La2ZnCdSi2 (Pc) ((2,2) superlattice) was studied in r2SCAN, where its volume equals 23.8 Å³/atom. Within HSE06, Ca2CdZnSe2S2 (Pmm2) (1 + 1 superlattice) is found to have a volume of 28.5 Å³/atom. Zr8Rh2CuAg (Pmma) ((2,2) superlattice) was studied in PET-OMAD-S (machine-learned potential), where its volume equals 19.1 Å³/atom. Within PET-MAD-S 1.6 (machine-learned potential), ZrTl6 (Fm-3m) is found to have a volume of 27.7 Å³/atom. Cs2NiRhS4 (P2/c) ((2,2) superlattice) was studied in HISS, where its volume equals 22.1 Å³/atom. RbKNb2O6 (Amm2) ((2,2) superlattice) was studied in r2SCAN, where its volume equals 13.4 Å³/atom. Zr2TeSe (P2_1/c) ((2,2) superlattice) was studied in PET-OMAD-S (machine-learned potential), where its volume equals 21.9 Å³/atom. TiTaNbCo (F-43m) was studied in PET-OMat-S (machine-learned potential), where its volume equals 15.6 Å³/atom. BaSrAt4 (P-3m1) ((1,1) superlattice) was studied in PET-MAD-S 1.6+D3(BJ) (machine-learned potential), where its volume equals 51.2 Å³/atom. Y3PdZn2 (P4/mmm) was studied in PET-OMat-S (machine-learned potential), where its volume equals 22.4 Å³/atom. SrAuAs (P6_3/mmc) was studied in MACE-MPA-0 (machine-learned potential), where its volume equals 25.4 Å³/atom. Within HSE06, Ga4Se4TeS (Pmm2) ((2,2) superlattice) is found to have a volume of 28.6 Å³/atom. Within r2SCAN, MgCoPtIn (P4/mmm) ((1,1) superlattice) is found to have a volume of 15.3 Å³/atom. Within r2SCAN+D3(BJ), SiGeS4 (P-3m1) ((2,2) superlattice) is found to have a volume of 18.9 Å³/atom. Within MACE-MPA-0 (machine-learned potential), MoAs2 (P6_3/mmc) (remark: doubtful: it relaxed to a cell whose proportions differ from the given one's by over 8%) is found to have a volume of 18.7 Å³/atom. In the lab, MoAs2 (C2) shows a volume of 16.77 Å³/atom (diffraction). Within HSE06, L10 NiFe is found to have a volume of 11.6 Å³/atom. Experiment gives it a volume of 11.49 Å³/atom (diffraction). Within PET-MAD-S 1.6 (machine-learned potential), W4RuRhAg2 (P4/mmm) ((1,1) superlattice) is found to have a volume of 15.3 Å³/atom. IrGaSi (P2/m) (1 + 1 superlattice) was studied in PBEsol, where its volume equals 14.8 Å³/atom. beta-HgS (F-43m) was studied in LDA, where its volume equals 24.7 Å³/atom. When HgS (F-43m) is measured, the volume is 25.05 Å³/atom (diffraction). Within rigid-ion Morse (force field), rutile-type ZrO2 (P42/mnm) is found to have a volume of 12.8 Å³/atom. Experimentally, ZrO2 (P21/c) has a volume of 11.74 Å³/atom (diffraction). Within PBEsol, Rb2AlGaS4 (C2) ((1,1) superlattice) is found to have a volume of 31.1 Å³/atom. La2AuZnSiGe (P3m1) (2 + 2 superlattice) was studied in SOGGA, where its volume equals 22.3 Å³/atom. cubic ScN was studied in vdW-DF-cx, where its volume equals 11.2 Å³/atom. In the lab, it shows a volume of 10.94 Å³/atom (diffraction). HfRuGe (P-6m2) was studied in AM05, where its volume equals 16.1 Å³/atom. Within EAM (force field), A15 Ti3Au is found to have a volume of 18.4 Å³/atom. Experiment gives Ti3Au (Pm-3n) a volume of 16.54 Å³/atom (diffraction). Nb5V5Cr2 (Pmmm) ((1,1) superlattice) was studied in MACE-MPA-0 (machine-learned potential), where its volume equals 15.2 Å³/atom. BaSrCd2Bi2H2 (P4mm) (1 + 1 superlattice) was studied in PBEsol, where its volume equals 24.0 Å³/atom. Within PBEsol, Ti3Sb (Cmcm) is found to have a volume of 17.1 Å³/atom. In the lab, Ti3Sb (Pm-3n) shows a volume of 17.76 Å³/atom (diffraction). AgAuCu2Co2Sn2 (Pmmm) ((2,2) superlattice) was studied in PBEsol, where its volume equals 14.5 Å³/atom. Within r2SCAN, TaNbRu2Co2Pt2 (Pmmm) ((1,1) superlattice) is found to have a volume of 14.0 Å³/atom. Within PET-MAD-S 1.6 (machine-learned potential), HgCu2SbSe2S2 (Fmm2) (1 + 1 superlattice) is found to have a volume of 23.6 Å³/atom. LaAgO3 (Ama2) was studied in PBEsol, where its volume equals 14.6 Å³/atom.